Q: What does PBEsol+DMFT give for Ag2GaMnSe4 [Aem2, #39]?
A: The maximum dynamically screened moment of a d shell in the paramagnetic state is 4.291 μB and the largest unscreened (instantaneous) d-shell local moment is 4.358 μB.

Q: What does GGA-PBEsol give for CoV [Pm-3m, #221]?
A: The average volume per atom is 11.7 A^3/atom.

Task: estimate the r²SCAN result for AgCo4Ni3 [P3m1, #156] (-0.75% biaxial strain in the (0001) plane).
Answer: average DOS within approximately ±0.2 eV of the Fermi level 0.928 states/eV per atom, spin polarisation in the vicinity of the Fermi level -69.49 %, largest atomic spin magnetic moment 1.888 μB, strain energy 1.712 meV per atom and average of the two in-plane principal stresses (tension taken as positive) -3.248 GPa

Q: What does HSEsol give for Co2Ga2Sr [Fddd, #70]?
A: The calculated energy band gap is 0.27 eV.

Task: estimate the r²SCAN result for Nb8Co [Fmmm] (at 4 GPa).
Answer: a 4.530 angstrom, unit cell dimension b 9.813 angstrom, c-axis lattice parameter 13.65 angstrom, ρ 8.780 g/cm³, nearest-neighbor distance averaged over all atoms 2.735 angstrom and mean Co-site bond distance (CN = 8) 2.748 angstrom

Q: What does GGA-PBEsol give for Co4CuMo [I422, #97]?
A: The ΔEf is 0.52 eV/atom.

Task: estimate the r2SCAN+SOC result for CeFe2Ga3 [P6/mmm, #191] (remark: doubtful).
Answer: magnetic moment per atom 0.02 μB/atom

Q: What does LDA give for Co3Ni [R-3m, #166] (remark: doubtful: it includes the strain energy of another functional's geometry)?
A: The ΔEf is 0.02 eV/atom.

Task: estimate the HSE06+D3(BJ) result for C8H14O4 [P1, #1] (at 0.5 GPa) (remark: doubtful).
Answer: average electron effective mass 5.25 mₑ

Task: estimate the r²SCAN result for Mg2Cd2TeSe3 [Cm].
Answer: configurational energy (C2 ordering taken as zero) 0.653 meV per atom

Task: estimate the GGA-PBEsol result for B6K [Pm-3m, #221].
Answer: incompressibility 138 GPa

Task: estimate the PET-OMat-S (machine-learned potential) result for Co3Fe4Pt2 [Imm2, #44].
Answer: incompressibility 141 GPa

Q: What does PBEsol+DMFT give for H6NiRb3 [Fm-3m, #225]?
A: The maximum dynamically screened moment of a d shell in the paramagnetic state is 0.143 μB, the largest unscreened (instantaneous) d-shell local moment is 1.015 μB and the quasiparticle mass enhancement is 1.120.

Task: estimate the N12 result for CuSb3Sn2 [Cc, #9] (remark: doubtful: it includes the strain energy of another functional's geometry).
Answer: ΔEf 0.04 eV/atom

When SeZn (F-43m) is measured, the band gap is 2.58 eV (298 K).
Q: What does HSE give for SeZn [P6_3/mmc, #194] (remark: doubtful)?
A: The calculated smallest direct gap is 1.765 eV.

Q: What does GGA-PBEsol give for kesterite-type Cu2S4SiZn?
A: The incompressibility is 90 GPa.

In the lab, CSi (R3m) shows a volume of 10.34 Å³/atom (27-layer polytype, diffraction).
Task: estimate the GFN1-xTB (tight binding) result for 27R-CSi.
Answer: average volume per atom 11.3 A^3/atom

Task: estimate the vdW-DF3-opt1 result for RbTaO3 [Pm-3m] (on the lattice of KTaO3).
Answer: calculated smallest direct gap 2.550 eV

Q: What does Tersoff (force field) give for C3Si [Pmma, #51] (+1.5% biaxial strain in the (001) plane) (remark: doubtful: it relaxed to a cell whose proportions differ from the given one's by over 8%)?
A: The strain energy is 54.35 meV per atom and the average of the two in-plane principal stresses (tension taken as positive) is 43.03 GPa.

Task: estimate the GGA-PBEsol result for InSc2Ti [P4/mmm, #123].
Answer: average DOS within approximately ±0.2 eV of the Fermi level 1.167 states/eV per atom, mean Fermi speed 2.766 10⁵ m/s, Voigt–Reuss–Hill shear modulus 39.87 GPa, E_Hill 102.5 GPa, C11 132.4 GPa and C12 31.20 GPa

Task: estimate the GGA-PBEsol result for CsP3Zn4 [R-3m, #166].
Answer: calculated energy band gap 0.17 eV

Q: What does HISS give for FeNi3Pt4 [P4/mmm, #123]?
A: The average volume per atom is 13.9 A^3/atom.

Task: estimate the r2SCAN+D3(BJ) result for CaO4Sn2Zn [Imm2, #44].
Answer: average electron effective mass 0.27 mₑ

Q: What does r²SCAN give for Mo3S4 [R-3] (+1.5% shear strain between [11-20] and [0001])?
A: The nearest-neighbor distance averaged over all atoms is 2.420 angstrom, the shortest bond length from S to its first coordination sphere is 2.411 angstrom and the distance from sulfur to the furthest atom in its first coordination sphere is 2.454 angstrom.